{"formula": "tetragonal Ga2Mn2La", "sg": "I4/mmm", "xc": "LDA", "remark": "not the ground state", "average volume per atom [A^3/atom]": 17.5}
{"formula": "α-quartz silica", "measured": "volume = 12.58 Å³/atom (298 K, diffraction)", "xc": "r2SCAN+D4", "average volume per atom [A^3/atom]": 12.4}
{"formula": "tetragonal ZnRh2Ta", "sg": "P4/mmm", "xc": "PBEsol", "average volume per atom [A^3/atom]": 14.4}
{"formula": "Sc3CoIn2", "sg": "P4/mmm", "case": "+2.4% biaxial strain in the (110) plane", "xc": "BEEF-vdW", "average volume per atom [A^3/atom]": 21.0}
{"formula": "orthorhombic Al5Ir", "sg": "Pmmm", "case": "+0.8% biaxial strain in the (010) plane", "xc": "HISS", "average volume per atom [A^3/atom]": 15.0}
{"formula": "cubic Co4IrTi", "sg": "F-43m", "xc": "PBEsol", "average volume per atom [A^3/atom]": 11.8}
{"formula": "monoclinic MgNaRbO2", "sg": "C2/c", "case": "+3% biaxial strain in the (001) plane", "xc": "PBEsol+D3(BJ)", "average volume per atom [A^3/atom]": 15.8}
{"formula": "tetragonal SnAg2Au2Sb", "sg": "I4mm", "xc": "SevenNet-l3i5 (machine-learned potential)", "average volume per atom [A^3/atom]": 21.3}
{"formula": "monoclinic Sn2Be2P3As", "sg": "C2", "case": "+1.2% biaxial strain in the (001) plane", "xc": "SevenNet-0+D3(BJ) (machine-learned potential)", "average volume per atom [A^3/atom]": 20.1}
{"formula": "tetragonal In3MgSr", "sg": "I-4m2", "xc": "PBEsol", "average volume per atom [A^3/atom]": 27.2}
{"formula": "chalcopyrite copper gallium sulfide", "measured": "volume = 18.75 Å³/atom (diffraction)", "xc": "PET-OMat-S (machine-learned potential)", "average volume per atom [A^3/atom]": 19.1}
{"formula": "tetragonal Au2CaSr3Sb2", "sg": "P-4m2", "xc": "SOGGA", "average volume per atom [A^3/atom]": 28.0}
{"formula": "rhombohedral W2CGe", "sg": "R3m", "xc": "PBEsol", "average volume per atom [A^3/atom]": 13.1}
{"formula": "rhombohedral Ge3Si7", "sg": "R3m", "case": "+0.75% biaxial strain in the (0001) plane", "xc": "LDA", "average volume per atom [A^3/atom]": 20.9}
{"formula": "tetragonal Ga2SiS", "sg": "I-42d", "xc": "r2SCAN+D4", "average volume per atom [A^3/atom]": 21.3}
{"formula": "orthorhombic GaInB2As4", "sg": "Amm2", "xc": "PBEsol", "average volume per atom [A^3/atom]": 18.9}
{"formula": "orthorhombic PtTa", "sg": "Pmma", "case": "+1% uniaxial strain along [001]", "xc": "HSE06", "average volume per atom [A^3/atom]": 16.2}
{"formula": "Pt3Cu2", "sg": "R-3m", "xc": "PET-OMat-S (machine-learned potential)", "average volume per atom [A^3/atom]": 14.3}
{"formula": "rhombohedral SnCd3S3Te", "sg": "R3m", "xc": "LC-ωPBE", "average volume per atom [A^3/atom]": 27.3}
{"formula": "tetragonal V3NbLu4Si4", "sg": "I-42m", "xc": "r²SCAN", "remark": "doubtful", "average volume per atom [A^3/atom]": 18.3}
{"formula": "ZnZrRh", "sg": "P4/nmm", "xc": "vdW-DF3-opt1", "average volume per atom [A^3/atom]": 16.1}
{"formula": "monoclinic AlGaSc2N4", "sg": "C2/m", "case": "at 8 GPa", "xc": "MS0", "average volume per atom [A^3/atom]": 9.9}
{"formula": "tetragonal Pt3CaP", "sg": "I4mm", "xc": "r²SCAN", "average volume per atom [A^3/atom]": 17.4}
{"formula": "FeAl", "sg": "Imma", "case": "at 6 GPa", "measured": "FeAl (Pm-3m) at ambient pressure: volume = 12.32 Å³/atom (diffraction)", "xc": "AM05", "average volume per atom [A^3/atom]": 11.2}
{"formula": "W2MoRu", "sg": "Fm-3m", "xc": "HSE06", "average volume per atom [A^3/atom]": 15.1}
{"formula": "orthorhombic ZnHgCdSe3", "sg": "Imm2", "xc": "PET-OMAD-S (machine-learned potential)", "average volume per atom [A^3/atom]": 26.3}
{"formula": "Pt3Au", "sg": "P4/mmm", "xc": "LDA", "average volume per atom [A^3/atom]": 15.2}
{"formula": "ScInZnSe3", "sg": "Cmcm", "case": "-1% biaxial strain in the (010) plane", "xc": "r²SCAN", "average volume per atom [A^3/atom]": 24.6}
{"formula": "hexagonal BiSrLi", "sg": "P6_3/mmc", "xc": "PBEsol", "average volume per atom [A^3/atom]": 28.6}
{"formula": "rhombohedral ScRbC2O6", "sg": "R-3", "xc": "mBEEF", "average volume per atom [A^3/atom]": 14.0}
{"formula": "cubic Rb2SeCl6", "sg": "Fm-3m", "measured": "volume = 27.59 Å³/atom (diffraction)", "xc": "HSE06", "average volume per atom [A^3/atom]": 29.6}
{"formula": "Fr2NbOF5", "sg": "I4mm", "xc": "PET-MAD-S 1.6 (machine-learned potential)", "average volume per atom [A^3/atom]": 24.0}